First-principles data

CoCuF6 (C2/m)
functional: r2SCAN+U
density: 4.05 g/cm³
energy above competing phases: 10 meV/atom

La2MgO2Se2 (P42/nmc)
functional: PBE
volume: 22 Å³ per atom

CoNiGe (P63/mmc)
functional: r2SCAN
magnetic moment: 0.0 μB per atom

Bi3Hf3IrRh2 (P3m1)
functional: PBE
magnetic moment: 0.0 μB per atom

CNCl (R3m)
functional: r2SCAN+D4
volume: 20 Å³ per atom
experiment: CNCl (Pmmn): volume 21.63 Å³/atom (diffraction)

F4NaSc (I41/a)
functional: r2SCAN
formation energy: -3.8 eV per atom

Al2Mn3Si4 (C2)
functional: r2SCAN
density: 5.12 g/cm³
energy above competing phases: 69 meV/atom
cohesive energy: 4.17 eV/atom
states at Fermi level: 0.13 per eV per atom

FeO5SiTi (Cc)
functional: r2SCAN
largest atomic moment: 3.54 μB
magnetisation: 0.00 T
lead of parallel spins over the best other order: -19 meV per magnetic atom